Simulation summary

r2SCAN meta-GGA gives CsCl-type LiAu (space group Pm-3m) an electronic DOS in a window of about ±0.2 eV centered on the Fermi energy of 0.222 states/eV per atom and a Fermi-surface average of vF of 11.78 10⁵ m/s. As measured, Pr2O3 (P321) has a volume of 15.40 Å³/atom (diffraction). GGA-PBEsol gives Pr2O3 (space group P-3m1) a volume per atom of 14.5 A^3/atom. GGA-PBE predicts that Mo₂WTaAs₄ (space group #187) has a volume per atom of 21.0 A^3/atom. GGA-PBEsol predicts that Zn₂MgO₃ (space group #156) has a ΔEf of -1.89 eV atom⁻¹. PET-OMat-S (machine-learned potential) gives AlGaMn₆ (space group #65) (+1.6% equibiaxial strain in (001)) a strain energy per atom of 4.177 meV per atom and an avg. in-plane stress (+ = tension) of 3.536 GPa. DFT-LDA predicts that Sb2Sr2CaZn2O8 (space group I4/mmm) (remark: doubtful: it includes the strain energy of another functional's geometry) has a ΔEf of -2.23 eV atom⁻¹. GGA-PBE gives Cd3MnS4 (space group Amm2) a ΔEf of -0.61 eV atom⁻¹. HSE06 hybrid DFT predicts that GdYO₃ (space group #156) has a net magnetization of 1.40 μB/atom.